First-principles data

We ran DFT-PBEsol on Pb2Cd3SnSe6 [P3m1] and found that its elastic tensor component C44 is 36.27 GPa, its νH is 0.304, its polycrystalline longitudinal sound velocity is 3.660 km/s, its transverse acoustic velocity vT in polycrystalline form is 1.943 km/s and its ΘD (elastic) is 221.3 K.
When Cs2KYBr6 [Fm-3m] (+3.6% biaxial strain in the (001) plane) is calculated with r²SCAN-L (remark: doubtful: the result may have an error that comes from the set-up or the analysis), the me* is 0.97 m_e.
We ran DFT (LDA) on Hf5Fe4Al [P4/mmm] (remark: without LO-TO splitting) and found that its maximum zone-center phonon frequency (no LO-TO splitting) is 278 cm^-1.
We ran hybrid DFT (HSE06) on Sb3Al2P4As [R3m] and found that its computed E_gap is 0.00 eV.
We ran PBEsol+SOC on ZrFeZn5 [P4/mmm] and found that its density of states within about 0.2 eV of the Fermi energy is 0.687 states/eV per atom, its maximum spin magnetic moment on a single atom is 2.191 μB and its maximum absolute local orbital moment is 0.088 μB.
We ran SevenNet-l3i5 (machine-learned potential) on HfMoNiGa5 [Pmm2] and found that its K0 is 133 GPa.
We ran hybrid DFT (HSE06) on MgSiO3 post-perovskite (at 3 GPa) and found that its computed E_gap is 7.28 eV. In experiments on MgSiO3 (enstatite, Pbca) at ambient pressure, the band gap is 8.8 eV (300 K, normal-incidence specular reflectance).
When Sn2Pb7Si [Cm] (at 2 GPa) is calculated with MACE-MPA-0 (machine-learned potential), the volume per atom is 36.2 Å^3/atom.
We ran mBEEF on Al8P2As4BiSb [I-42m] (remark: doubtful) and found that its hole effective mass mh* harmonically averaged over directions is 0.395 m_e.
When 1T-NbSe2 [P-3m1] is calculated with r²SCAN-L, the computed E_gap is 0.00 eV. In experiments on NbSe2 (P63/mmc), the band gap is 0 eV (a metal, no gap).
When Na2Se5 [C2/m] is calculated with hybrid DFT (HSE06), the computed smallest direct gap is 1.612 eV and the hole effective mass mh* harmonically averaged over directions is 0.421 m_e.
When Pt5S8Se2 [P-3m1] is calculated with HSE06+D3, the a-axis lattice constant is 3.563 Å, the lattice constant c is 26.11 Å, the density is 8.037 g/cm3, the average nearest-neighbor distance ⟨dNN⟩ is 2.396 Å, the minimum distance from Pt to its nearest neighbors is 2.377 Å and the longest Pt–neighbour distance in the first coordination sphere is 2.469 Å.
We ran r²SCAN+D3(BJ) on C2H8N2 [P21/c] (at 2 GPa) and found that its me* is 0.58 m_e.
When Pb2Zn3S2Se3 [Imm2] is calculated with B3LYP, the computed smallest direct gap is 2.057 eV.
We ran SevenNet-0 (machine-learned potential) on Hf2V3Rh [R-3m] and found that its K0 is 167 GPa.
We ran PET-OMAD-S (machine-learned potential) on CaPt6B2 [P6/mmm] (at 4.5 GPa) and found that its volume per atom is 15.7 Å^3/atom.
When Nb2C [P-3m1] is calculated with r²SCAN+D3(BJ)-ATM (remark: doubtful), the average vF is 3.237 10⁵ m/s.
When InGa2P2Sb [Imm2] (+1% biaxial strain in the (010) plane) is calculated with DFT-PBEsol, the density of states within about 0.2 eV of the Fermi energy is 0.019 states/eV per atom, the strain energy Es is 1.879 meV/atom and the average in-plane normal stress (+ tensile, − compressive) is 1.308 GPa.
When ZrAl6 [Fm-3m] is calculated with DFT-PBEsol, the K0 is 89 GPa.
We ran DFT (r2SCAN) on Na2AgAuTe2 [P-6m2] and found that its density of states within about 0.4 eV of the Fermi energy is 0.036 states/eV per atom.
We ran DFT-PBEsol on CoRuAg16 [C2/m] (remark: doubtful) and found that its E_form is 0.20 eV per atom.
We ran DFT-PBEsol on LiNbO3-type MgTiO3 and found that its hole effective mass mh* harmonically averaged over directions is 1.872 m_e, its arithmetic mean of the Voigt and Reuss shear moduli is 84.05 GPa, its Hill-averaged Young's modulus is 216.6 GPa, its elastic tensor component C11 is 318.5 GPa and its elastic tensor component C12 is 128.3 GPa.
We ran hybrid DFT (HSE06) on CrPt4AuP [P4/mmm] and found that its E_form is -0.43 eV per atom.
We ran PET-OMat-S (machine-learned potential) on Hf2Zr5C3N4 [R3m] (at 8 GPa) and found that its volume per atom is 12.0 Å^3/atom.